perovskite BaZrS<sub>3</sub> (space group Pnma); DD-r2SCANH with spin-orbit coupling; theoretical energy gap: 1.9 eV; vs observed: band gap = 1.88 eV (powder, diffuse reflectance)
La<sub>3</sub>Sc<sub>2</sub>AlO<sub>9</sub> (space group P2<sub>1</sub>/c); HSE; theoretical energy gap: 6.1 eV